Calculated properties

Sr3As2 in R-3c by PBEsol -> atomic volume 36 Å³/atom
BiGaO3 in P4mm by LDA -> CBM effective mass 0.35 m_0
Sr2Cu2Al in R-3m, -2.4% biaxial strain in the (0001) plane by PET-OMat-S (machine-learned potential) -> atomic volume 28 Å³/atom
naphthalene (C10H8) by GLLB-SC -> calculated direct gap E_g,dir 4.594 eV; vs observed: band gap = 5.0 eV (lower end of the quoted range of measured gaps)
Ni5Pt in P-62m by PBEsol -> DOS near E_F (about ±0.2 eV) 1.844 states/eV per atom, spin polarization near E_F -80.06 %, largest on-site spin moment 0.683 Bohr magnetons, magnetocrystalline anisotropy per atom (positive favours an easy axis over an easy plane) -0.309 meV/atom, MAE density (easy axis if positive) -4.384 MJ/m³, orbital moment of the most magnetic element 0.023 Bohr magnetons
InGa5N6 in Pmm2 by PBEsol -> aggregate shear-wave velocity V_S 3.860 km s⁻¹, Debye temperature from elastic constants 559.1 K
BiAs7O12 in P1 by rev-vdW-DF2 (remark: doubtful) -> harmonic average of the effective mass of holes over crystal directions 2.314 m_0
AlB3P4 in R3m by RPA@r2SCAN -> formation energy from the elements -0.4 eV atom⁻¹
VIn3O7 in R3m by DD-PBE0 -> calculated E_gap 5.0 eV
Al2TaO4 in Imma by PBEsol -> DOS near E_F (about ±0.4 eV) 0.382 states/eV per atom
Au2GaSn2 in Cmc21, +2.4% uniaxial strain along [010], other dimensions held by HSE12s -> DOS near E_F (about ±0.2 eV) 0.224 states/eV per atom, E(ε) − E(0) 4.752 meV/atom, σ_uniaxial (tensile > 0) 2.587 GPa
ordered Ga0.5Al0.5Se in P-6m2 by vdW-DF-C09 -> calculated E_gap 1.0 eV
ordered Cd0.4Zn0.6S0.2Se0.8 in R3m by r2SCAN+D3(BJ) (remark: doubtful: it includes the strain energy of another functional's geometry) -> formation energy from the elements -0.8 eV atom⁻¹
BiYO4 in I4_1/amd by MACE-MPA-0 (machine-learned potential) -> atomic volume 16 Å³/atom
PbSi5C3Ge3 in P3m1 by LDA -> DOS near E_F (about ±0.4 eV) 0.216 states/eV per atom
Ti2Si2MoC5 in P3m1, P3m1 ordering, 12% unlike pairs by PBEsol -> DOS near E_F (about ±0.4 eV) 0.323 states/eV per atom, ΔE relative to the P3m1 ordered structure (25% unlike pairs) 11.97 meV/atom
AgCuSbO3 in Pc by BEEF-vdW (remark: doubtful) -> harmonic average of the effective mass of holes over crystal directions 3.009 m_0
Sc2SbSe in R-3m, -2.4% biaxial strain parallel to (11-20) by PBEsol -> DOS near E_F (about ±0.2 eV) 0.474 states/eV per atom, average Fermi velocity 4.910 10⁵ m/s, E(ε) − E(0) 12.66 meV/atom, ⟨σ_∥⟩ (tension positive) -3.996 GPa
AlIr2Mn2Ti2Ge in P-4m2 by PBEsol -> lattice parameter a 4.205 angstrom, cell parameter along the c axis 5.945 angstrom, mass density 10.89 g/cc, average nearest-neighbor distance ⟨d_NN⟩ 2.566 angstrom
Rb2GeClBr3 in Immm by PBEsol -> longitudinal wave velocity of the polycrystalline aggregate 2.913 km s⁻¹, aggregate shear-wave velocity V_S 1.536 km s⁻¹, Debye temperature from elastic constants 157.9 K
Cd3PbSe2S2 in P1, Cm ordering, 64% unlike pairs by SevenNet-l3i5 (machine-learned potential) -> atomic volume 30 Å³/atom
Al2Cd3P4 in C2/c by PBEsol+D3(BJ) -> calculated direct gap E_g,dir 1.063 eV
IrZrSi in P-62m by MACE-MPA-0 (machine-learned potential) -> atomic volume 16 Å³/atom
GeBiSbTe4, sheet by r²SCAN -> EA 4.2 eV
Sc2FeAl4Ge2 in I4/mmm by MACE-MPA-0 (machine-learned potential) -> lowest Γ-point phonon frequency excluding acoustic modes (imaginary reported as negative) 91.54 1/cm
vacancy-ordered double perovskite caesium hexachloroplatinate by DSH -> calculated E_gap 5.0 eV; vs observed: optical gap = 2.16 eV (powder)
MoRaF6 in R-3m, -2% biaxial strain parallel to (11-20) by r²SCAN -> net magnetization 0.2 Bohr magnetons per atom
Sn4AgPt2 in R-3m by PBEsol -> DOS near E_F (about ±0.2 eV) 0.334 states/eV per atom
Ga2Ni3IrMn2 in P-4m2 by r²SCAN -> mass density 10.20 g/cc, average nearest-neighbor distance ⟨d_NN⟩ 2.528 angstrom, lattice parameter a 3.971 angstrom, cell parameter along the c axis 6.377 angstrom, avg. NN distance at the Ni site (8 neighbors) 2.536 angstrom
ZrNbC in P-3m1, at 2.5 GPa by r²SCAN -> calculated E_gap 0.0 eV
palladium monosilicide (PdSi) in Pm-3m, external pressure of 3 GPa by PBEsol -> G_H 32.53 GPa, Young's modulus E in the Hill approximation 92.26 GPa, Poisson's ratio ν_H in the Hill approximation 0.418, longitudinal wave velocity of the polycrystalline aggregate 5.315 km s⁻¹, aggregate shear-wave velocity V_S 1.993 km s⁻¹, Debye temperature from elastic constants 281.9 K
ordered ZnS0.5Se0.5 in P3m1 by GW (G0W0 from PBE) -> calculated direct gap E_g,dir 2.673 eV